Simulation summary

crystal; symmetry; system; theory; remark; result; observed
GeIrMgRu; F-43m; -; optB88-vdW; -; density of states within about 0.4 eV of the Fermi level 0.435 states/eV per atom; -
CuLa3Se7Sn; P63; -; DD-r2SCANH; -; "calculated widest gap near the Fermi level 2.356 eV; calculated gap between filled and empty levels 2.356 eV"; -
CaMg3Sr2; P4/mmm; -; r2SCAN; -; "lattice constant a 4.116 Å; lattice constant c 12.42 Å; density 2.274 g/cm³; mean distance to the nearest neighbour 3.532 Å; shortest distance between two atoms 3.452 Å"; -
In2MgRh3; P4/mmm; (110) facet, 6.7 Å film; r2SCAN; -; density of states within about 0.2 eV of the Fermi level 0.598 states/eV per atom; -
BeHgS2; Pmn21; (010) facet, 7.6 Å film; HSE06; -; "mean distance to the nearest neighbour 2.192 Å; distance between the film's outermost nuclei 5.694 Å; shortest distance between two atoms 2.058 Å"; -
AgBa2Ga4Ge3; P-4m2; neutral Ga_i, 30-atom cell, from the pure elements; MACE-MPA-0 (machine-learned potential); -; defect formation energy 1.17 eV; -
BaBiLa; I4/mmm; (100) facet, 4.9 Å film; r2SCAN+D4+SOC; doubtful: it includes the strain energy of another functional's geometry; surface energy 0.65 J/m²; -
IrRh9Ti2; P4/mmm; -; r2SCAN; -; "lattice constant a 3.806 Å; lattice constant c 11.54 Å"; -
GeTi2; P4/nmm; -; r2SCAN; -; density of states within about 0.2 eV of the Fermi level 0.846 states/eV per atom; -
Ti3ZnN; P63/mmc; neutral N-on-Zn antisite, 30-atom cell, from the pure elements; r2SCAN+D3(BJ)-ATM; -; defect formation energy 0.62 eV; -
CoSnTi4; P4/mcc; -; r2SCAN; -; density of states within about 0.4 eV of the Fermi level 1.195 states/eV per atom; -
Co3Nb2Zn2; R-3m; (0001) facet, 12.6 Å film; BLYP; doubtful: it includes the strain energy of another functional's geometry; surface energy 0.85 J/m²; -
GeHfSe; P4/nmm; -; r2SCAN; -; "lattice constant a 3.708 Å; lattice constant c 8.215 Å; density 9.707 g/cm³; mean distance to the nearest neighbour 2.738 Å; shortest distance between two atoms 2.622 Å"; a = 3.69, c = 8.2 Å, density 9.8 g/cm³ (tetragonal, X-ray density from lattice parameters)
AsIn3N2; Cm; -; r2SCAN+D4; -; density of states within about 0.4 eV of the Fermi level 0.068 states/eV per atom; -
YHBrI; -; sheet; r2SCAN; doubtful; ionization potential 6.42 eV; -
Pd4Sb4Sr3; Pmmm; neutral Pd_Sb (10-fold site), 33-atom cell; r2SCAN; -; density of states within about 0.4 eV of the Fermi level 0.331 states/eV per atom; -
GeSe4Sn3; P2/c; (110) facet, 10.5 Å film; HISS; -; calculated band gap 1.00 eV; -
In2SbSe; P4/mmm; (110) surface, 5.9 Å film; BEEF-vdW; doubtful: it includes the strain energy of another functional's geometry; surface energy 0.20 J/m²; -
Ag6Ba2Sr; P-31m; neutral H_i, 27-atom cell, from the pure elements; r2SCAN; -; defect formation energy -0.03 eV; -
Al2BaS2Se2; Cccm; As_S, 1 in 8; mBEEF; -; "net spin moment of the cell 1 μB; largest spin moment on one atom 0.350 μB"; -
CaSr3Zn2; P4/mmm; -; optB88-vdW; -; density of states within about 0.2 eV of the Fermi level 0.678 states/eV per atom; -
fluorite-type BaF2; -; neutral H_i, 24-atom cell; PBEsol; -; "net spin moment of the cell 1 μB; largest spin moment on one atom 0.810 μB"; -
C2NiSc; -; (100)-cut slab, about 8 Å thick; PBEsol; -; density of states within about 0.2 eV of the Fermi level 0.493 states/eV per atom; -
orthorhombic FeLuO3; Pnma; (100) facet, 8.3 Å film; HSE06; -; "mean distance to the nearest neighbour 1.992 Å; distance between the film's outermost nuclei 7.221 Å; shortest distance between two atoms 1.872 Å"; -